* B2 Ni3 Pd1 (Fmm2, orthorhombic): r²SCAN length of lattice vector a 4.391 angstrom, unit-cell parameter b 7.211 angstrom, lattice parameter c 7.123 angstrom, crystallographic density D<sub>x</sub> 8.957 g/cm3, ⟨d<sub>NN</sub>⟩ 2.143 angstrom, d<sub>min</sub>(Ni–first shell) 2.121 angstrom
* La1 Sc2 Si4 (Immm, orthorhombic), -1.5% biaxial strain in the (001) plane: r²SCAN length of lattice vector a 3.776 angstrom, unit-cell parameter b 4.161 angstrom, lattice parameter c 17.10 angstrom, crystallographic density D<sub>x</sub> 4.218 g/cm3, ⟨d<sub>NN</sub>⟩ 2.580 angstrom, d<sub>min</sub>(Sc–first shell) 2.734 angstrom
* Ni2 Pd1 (P-3m1, trigonal), -0.75% biaxial strain in the (0001) plane: GGA-PBEsol length of lattice vector a 2.578 angstrom, lattice parameter c 6.192 angstrom, crystallographic density D<sub>x</sub> 10.43 g/cm3, ⟨d<sub>NN</sub>⟩ 2.470 angstrom, d<sub>min</sub>(Ni–first shell) 2.416 angstrom, d<sub>max</sub> from Ni to its first coordination shell 2.611 angstrom
* As1 In1 Na1 (C2/m, monoclinic), +0.5% biaxial strain in the (001) plane: GGA-PBEsol length of lattice vector a 10.93 angstrom, unit-cell parameter b 4.133 angstrom, lattice parameter c 7.588 angstrom, crystallographic density D<sub>x</sub> 4.778 g/cm3, ⟨d<sub>NN</sub>⟩ 2.809 angstrom, d<sub>min</sub>(In–first shell) 2.708 angstrom
* C2 Pb1 Si1 (Pmm2, orthorhombic), at 1 GPa: r2SCAN+rVV10 length of lattice vector a 2.667 angstrom, unit-cell parameter b 3.125 angstrom, lattice parameter c 7.374 angstrom, crystallographic density D<sub>x</sub> 7.007 g/cm3, ⟨d<sub>NN</sub>⟩ 1.887 angstrom, d<sub>min</sub>(Pb–first shell) 2.520 angstrom
* beta-oxygen, -2% biaxial strain in the (0001) plane: HSE06+D3 (remark: doubtful: two programs disagree under rVV10) length of lattice vector a 3.356 angstrom, lattice parameter c 11.35 angstrom, ⟨d<sub>NN</sub>⟩ 1.210 angstrom, d<sub>min</sub>(O–first shell) 1.210 angstrom, d<sub>max</sub> from O to its first coordination shell 1.210 angstrom [measured: unstrained O2 (β, R-3m): a = 3.307, c = 11.256 Å]
* Mo4 Re1 S9 Te1 (Cm, monoclinic), -0.8% biaxial strain in the (001) plane: rVV10 length of lattice vector a 18.02 angstrom, unit-cell parameter b 3.251 angstrom, lattice parameter c 9.905 angstrom, crystallographic density D<sub>x</sub> 5.671 g/cm3, ⟨d<sub>NN</sub>⟩ 2.446 angstrom, d<sub>min</sub>(Re–first shell) 2.409 angstrom
* BaIrO2 (Cmcm), +2% biaxial strain in the (010) plane: r²SCAN length of lattice vector a 5.800 angstrom, unit-cell parameter b 9.285 angstrom, lattice parameter c 5.258 angstrom, crystallographic density D<sub>x</sub> 8.481 g/cm3, ⟨d<sub>NN</sub>⟩ 2.206 angstrom, d<sub>min</sub>(O–first shell) 2.034 angstrom
* Nb1 W1 (Amm2, orthorhombic), +1.6% uniaxial strain along [001]: r²SCAN length of lattice vector a 3.207 angstrom, unit-cell parameter b 4.526 angstrom, lattice parameter c 13.96 angstrom, crystallographic density D<sub>x</sub> 13.61 g/cm3, ⟨d<sub>NN</sub>⟩ 2.767 angstrom, d<sub>min</sub>(Nb–first shell) 2.773 angstrom
* Y<sub>2</sub>Si<sub>2</sub>O<sub>7</sub> (yttrium disilicate) (P2<sub>1</sub>/m, monoclinic): r²SCAN length of lattice vector a 5.042 angstrom, unit-cell parameter b 8.073 angstrom, lattice parameter c 7.343 angstrom, crystallographic density D<sub>x</sub> 4.062 g/cm3, ⟨d<sub>NN</sub>⟩ 1.726 angstrom, lattice parameter β (conventional cell) 108.9 deg [measured: a = 5.036, b = 8.065, c = 7.327 Å (single crystal, single-crystal X-ray diffraction, on the paper's own axes); Y2Si2O7 (β, C2/m): density = 4.02 g/cm³ (theoretical (X-ray) density)]
* Ag6 Mn1 Ni1 (I4/mmm, tetragonal), at 12 GPa: GGA-PBEsol length of lattice vector a 5.475 angstrom, lattice parameter c 7.723 angstrom, crystallographic density D<sub>x</sub> 10.91 g/cm3, ⟨d<sub>NN</sub>⟩ 2.734 angstrom, average distance from the Ag site to its 12 nearest neighbors 2.735 angstrom
* Br2 Pd1 S6 (P-1, triclinic), +0.5% uniaxial strain along [001]: r2SCAN+rVV10 length of lattice vector a 4.252 angstrom, unit-cell parameter b 7.246 angstrom, lattice parameter c 7.738 angstrom, crystallographic density D<sub>x</sub> 3.582 g/cm3, ⟨d<sub>NN</sub>⟩ 2.177 angstrom, d<sub>min</sub>(S–first shell) 2.041 angstrom
* Mg3Zn3S2Se4 (P3m1), at 4 GPa: HSE length of lattice vector a 3.972 angstrom, lattice parameter c 19.41 angstrom, crystallographic density D<sub>x</sub> 4.064 g/cm3, ⟨d<sub>NN</sub>⟩ 2.404 angstrom, d<sub>min</sub>(S–first shell) 2.312 angstrom, d<sub>max</sub> from S to its first coordination shell 2.408 angstrom
* Ag1 Cl2 F4 Fr1 Sn1 (C2, monoclinic), -0.8% biaxial strain in the (001) plane: HSE length of lattice vector a 6.608 angstrom, unit-cell parameter b 10.66 angstrom, lattice parameter c 6.856 angstrom, crystallographic density D<sub>x</sub> 4.159 g/cm3, ⟨d<sub>NN</sub>⟩ 2.269 angstrom, d<sub>min</sub>(Cl–first shell) 2.441 angstrom
* HfGe<sub>2</sub> (hafnium digermanide) (Cmcm, orthorhombic), +3% uniaxial strain along [100]: r²SCAN length of lattice vector a 3.895 angstrom, unit-cell parameter b 14.88 angstrom, lattice parameter c 3.715 angstrom, crystallographic density D<sub>x</sub> 9.986 g/cm3, ⟨d<sub>NN</sub>⟩ 2.683 angstrom, d<sub>min</sub>(Hf–first shell) 2.775 angstrom [measured: HfGe2 (Cmcm): a = 3.815, b = 15.004, c = 3.78 Å (diffraction, on the paper's own axes)]
* Cu5 Ni1 Ru2 (C2/m, monoclinic): r²SCAN length of lattice vector a 5.445 angstrom, unit-cell parameter b 8.563 angstrom, lattice parameter c 4.885 angstrom, crystallographic density D<sub>x</sub> 9.903 g/cm3, ⟨d<sub>NN</sub>⟩ 2.443 angstrom, lattice parameter β (conventional cell) 121.6 deg
* Ge4Sn2S3Te3 (P3m1): r²SCAN length of lattice vector a 4.070 angstrom, lattice parameter c 21.75 angstrom, crystallographic density D<sub>x</sub> 5.360 g/cm3, ⟨d<sub>NN</sub>⟩ 2.739 angstrom
* Br2 Pb3 S2 (C2/m, monoclinic): GGA-PBEsol length of lattice vector a 13.84 angstrom, unit-cell parameter b 4.176 angstrom, lattice parameter c 7.836 angstrom, crystallographic density D<sub>x</sub> 6.308 g/cm3, ⟨d<sub>NN</sub>⟩ 2.862 angstrom, lattice parameter β (conventional cell) 100.6 deg
* open-framework silicon (Si24), -0.8% uniaxial strain along [001]: HSE length of lattice vector a 3.828 angstrom, unit-cell parameter b 10.70 angstrom, lattice parameter c 12.57 angstrom, crystallographic density D<sub>x</sub> 2.175 g/cm3, ⟨d<sub>NN</sub>⟩ 2.334 angstrom, d<sub>min</sub>(Si–first shell) 2.332 angstrom [measured: Si (Cmcm): a = 3.815, b = 10.684, c = 12.628 Å (single crystal, 100 K, single-crystal X-ray diffraction, on the paper's own axes); unstrained Si (Si24, Cmcm): density = 2.163 g/cm³]
* In3 La1 Mg1 Pt1 (Pmma, orthorhombic): r²SCAN length of lattice vector a 8.360 angstrom, unit-cell parameter b 4.400 angstrom, lattice parameter c 7.564 angstrom, crystallographic density D<sub>x</sub> 8.387 g/cm3, ⟨d<sub>NN</sub>⟩ 2.811 angstrom, d<sub>min</sub>(Mg–first shell) 2.598 angstrom
* CdZr3C2 (P63/mmc): r²SCAN length of lattice vector a 3.346 angstrom, lattice parameter c 20.62 angstrom, crystallographic density D<sub>x</sub> 6.810 g/cm3, ⟨d<sub>NN</sub>⟩ 2.440 angstrom
* Fe15 Mn1 (Pm-3m, cubic): GGA-PBEsol length of lattice vector a 5.598 angstrom, crystallographic density D<sub>x</sub> 8.451 g/cm3, ⟨d<sub>NN</sub>⟩ 2.418 angstrom
* Al4 As1 Ga2 P5 (Cm, monoclinic), +3% biaxial strain in the (001) plane: r²SCAN length of lattice vector a 13.28 angstrom, unit-cell parameter b 4.007 angstrom, lattice parameter c 10.78 angstrom, crystallographic density D<sub>x</sub> 3.063 g/cm3, ⟨d<sub>NN</sub>⟩ 2.392 angstrom, d<sub>min</sub>(Ga–first shell) 2.375 angstrom
* YAlGeO5 (Pbam): r²SCAN length of lattice vector a 7.247 angstrom, unit-cell parameter b 8.336 angstrom, lattice parameter c 5.614 angstrom, crystallographic density D<sub>x</sub> 5.259 g/cm3, ⟨d<sub>NN</sub>⟩ 1.890 angstrom, d<sub>min</sub>(Ge–first shell) 1.758 angstrom